Computed values

formula  space group  case  theory  remark  computed min. direct gap [eV]  lab value
ordered InSe0.5S0.5  P-3m1  2D slab, 3 layers  PBE  -  0.993  -
germanium(II) oxide  P4/nmm  2D slab, 5 layers  HSE06@PBE  -  2.028  -
cesium monoxide  R-3m  (11-20)-oriented surface, 10.7 Å film  PBEsol  -  0.669  bulk Cs2O (R-3m): smallest direct gap 2.2 eV (powder, 4.2 K, optical absorption)
MgZnO2  C2/m  (010) surface, 6.0 Å film  r2SCAN  -  1.545  MgZnO2 (alloy, P63mc): band gap 4.5 eV (film)
LaTaO4  C2/c  (010) surface, 5.7 Å film  PBE0@PBE  doubtful  7.562  -
Si3GeSn2  I-4m2  (100)-oriented surface, 8.3 Å film, hydrogen-capped  PBE0@PBE  -  2.149  -
Ga2NP  R3m  (11-20)-oriented surface, 7.0 Å film  r2SCAN+rVV10  -  1.326  -
SrMgO2  Pnma  (001)-oriented surface, 5.7 Å film  r2SCAN  -  3.543  -
WMoO6  Pmn21  -  r2SCAN+rVV10  -  2.469  -
GaAlO3  R-3  -  PBE  -  3.886  GaAlO3 (alloy, R-3c): band gap 6.45 eV (film, XPS energy-loss onset)
GeSb2Te4  R3m  -  HSE06  -  0.419  -
Ga2AlP2As  P3m1  (11-20)-oriented surface, 9.8 Å film  PBE0@PBE  -  2.477  -
quartz (silicon dioxide)  P3221  (0001)-oriented surface, 7.3 Å film  PW91  -  3.846  bulk SiO2 (P42/mnm): optical gap 8.75 eV (single crystal, 290 K, optical absorption threshold)
ordered In0.25Al0.75N  P3m1  -  HSE06@PBE  -  2.582  -
In4GaP4As  Cm  (010)-oriented surface, 4.1 Å film  PBE+D3(BJ)  -  1.774  -
TiSiC2  R3m  -  PBEsol  -  1.363  -